DFT results

IrTe2 [Pa-3], -1.5% uniaxial strain along [111]; PET-MAD-S 1.6 (machine-learned potential); average volume per atom 23.0 A^3/atom [experiment: unstrained IrTe2 (C2): volume 23.77 Å³/atom (100 K, diffraction)]